Simulation summary

tetragonal TaP (I41md), biaxial ε_∥ = -0.8%, (001) plane by MACE-MPA-0 (machine-learned potential) (remark: without LO-TO splitting) -> maximum zone-center phonon frequency (no LO-TO splitting) 340 cm-1 [observed: unstrained TaP (non-centrosymmetric body-centred tetragonal (NbAs type), I41md): highest zone-centre phonon 410.9 cm⁻¹ (single crystal, 300 K, polarized micro-Raman)]
tetragonal Nb3Ta2Ti (P4/mmm) by HISS (remark: without LO-TO splitting) -> maximum zone-center phonon frequency (no LO-TO splitting) 209 cm-1
cubic Ir7Ta (Fm-3m) by DFT (PBEsol) (remark: without LO-TO splitting) -> maximum zone-center phonon frequency (no LO-TO splitting) 204 cm-1
rhombohedral WRb3O3F3 (R3) by r2SCAN meta-GGA (remark: without LO-TO splitting) -> maximum zone-center phonon frequency (no LO-TO splitting) 919 cm-1
orthorhombic IrNiRu2Sr2As4 (C222), biaxial ε_∥ = -3.6%, (010) plane by r2SCAN meta-GGA (remark: without LO-TO splitting) -> maximum zone-center phonon frequency (no LO-TO splitting) 302 cm-1
cubic AlNiGe (F-43m) by HSE06 hybrid DFT (remark: without LO-TO splitting) -> maximum zone-center phonon frequency (no LO-TO splitting) 291 cm-1
monoclinic SnCdPb2Se4 (P2/m) by PET-OMAD-S (machine-learned potential) (remark: without LO-TO splitting) -> maximum zone-center phonon frequency (no LO-TO splitting) 146 cm-1
WC-type ZrTe, ε_[11-20] = +0.75%, uniaxial by HSE06 hybrid DFT (remark: without LO-TO splitting) -> maximum zone-center phonon frequency (no LO-TO splitting) 212 cm-1
tetragonal SnInCu2Au2 (I4mm) by MACE-MPA-0 (machine-learned potential) (remark: without LO-TO splitting) -> maximum zone-center phonon frequency (no LO-TO splitting) 161 cm-1
tetragonal GaBiO2S (P4mm) by BEEF-vdW (remark: without LO-TO splitting) -> maximum zone-center phonon frequency (no LO-TO splitting) 477 cm-1
orthorhombic Ga2InP3 (Cmc21), biaxial ε_∥ = +1.2%, (100) plane by r2SCAN meta-GGA (remark: without LO-TO splitting) -> maximum zone-center phonon frequency (no LO-TO splitting) 373 cm-1
cubic Cu4ScMg (F-43m), ε_[111] = -2%, uniaxial by r2SCAN meta-GGA (remark: without LO-TO splitting) -> maximum zone-center phonon frequency (no LO-TO splitting) 309 cm-1
Ti2HfSb (P4/mmm) by optB88-vdW (remark: without LO-TO splitting) -> maximum zone-center phonon frequency (no LO-TO splitting) 211 cm-1
tetragonal ZnCu2Br4 (P-42m) by HSE06 hybrid DFT (remark: without LO-TO splitting) -> maximum zone-center phonon frequency (no LO-TO splitting) 202 cm-1
4H-Ge (P63/mmc), +1.2% biaxial strain in the (11-20) plane by PET-MAD-S 1.6 (machine-learned potential) (remark: without LO-TO splitting) -> maximum zone-center phonon frequency (no LO-TO splitting) 281 cm-1 [observed: unstrained Ge (diamond, Fd-3m): highest zone-centre phonon 300.7 cm⁻¹ (single crystal, 298 K, Raman scattering)]
tetragonal TiGeAs (P4/nmm) by MACE-MPA-0 (machine-learned potential) (remark: without LO-TO splitting) -> maximum zone-center phonon frequency (no LO-TO splitting) 294 cm-1
chalcopyrite MgSiAs2 by DFT (PBEsol) (remark: without LO-TO splitting) -> maximum zone-center phonon frequency (no LO-TO splitting) 389 cm-1
rhombohedral AuLiH2 (R-3m) by DFT (PBEsol) (remark: without LO-TO splitting) -> maximum zone-center phonon frequency (no LO-TO splitting) 2002 cm-1
orthorhombic Na2O (Pnma) by DFT (PBEsol) (remark: without LO-TO splitting) -> maximum zone-center phonon frequency (no LO-TO splitting) 386 cm-1
tetragonal MnHf4 (I4/m) by PET-OMat-S (machine-learned potential) (remark: without LO-TO splitting) -> maximum zone-center phonon frequency (no LO-TO splitting) 182 cm-1
monoclinic Al3GaAs3Sb (Cm) by SevenNet-l3i5 (machine-learned potential) (remark: without LO-TO splitting) -> maximum zone-center phonon frequency (no LO-TO splitting) 331 cm-1
Ga5AlP4Sb2 (Pmm2) by PET-OMat-S (machine-learned potential) (remark: without LO-TO splitting) -> maximum zone-center phonon frequency (no LO-TO splitting) 397 cm-1
cubic Cu4AuZr (F-43m), biaxial ε_∥ = -0.8%, (111) plane by DFT (PBEsol) (remark: without LO-TO splitting) -> maximum zone-center phonon frequency (no LO-TO splitting) 345 cm-1
CsNa2LaCl6 (R3) by r2SCAN meta-GGA (remark: without LO-TO splitting) -> maximum zone-center phonon frequency (no LO-TO splitting) 247 cm-1
Li2O (Pnma), +1% uniaxial strain along [010] by r2SCAN+D4 (remark: without LO-TO splitting) -> maximum zone-center phonon frequency (no LO-TO splitting) 687 cm-1 [observed: unstrained Li2O (antifluorite, Fm-3m): highest zone-centre phonon 520 cm⁻¹ (powder, Raman spectroscopy)]
ZrTaSi (Imma) by PET-OMAD-S (machine-learned potential) (remark: without LO-TO splitting) -> maximum zone-center phonon frequency (no LO-TO splitting) 418 cm-1
monoclinic Ga2Ag2STe3 (C2), under an applied pressure of 1.5 GPa by r2SCAN meta-GGA (remark: without LO-TO splitting) -> maximum zone-center phonon frequency (no LO-TO splitting) 327 cm-1
tetragonal Ti2ZrYP2 (I4mm), lattice fixed to that of ScZrTi2P2 by r2SCAN meta-GGA (remark: without LO-TO splitting) -> maximum zone-center phonon frequency (no LO-TO splitting) 374 cm-1
AlInGaBAs4 (Pm), at 6 GPa by vdW-DF2 (remark: without LO-TO splitting) -> maximum zone-center phonon frequency (no LO-TO splitting) 548 cm-1
tetragonal CdGeP2 (I-42d), lattice fixed to that of CdGeAs2 by r2SCAN meta-GGA (remark: without LO-TO splitting) -> maximum zone-center phonon frequency (no LO-TO splitting) 319 cm-1
In3AlNSb3 (Amm2), +1.5% shear strain between [010] and [001] by DFT (PBEsol) (remark: without LO-TO splitting) -> maximum zone-center phonon frequency (no LO-TO splitting) 441 cm-1
Ir2CdAl (P4/mmm) by vdW-DF3-opt2 (remark: without LO-TO splitting) -> maximum zone-center phonon frequency (no LO-TO splitting) 339 cm-1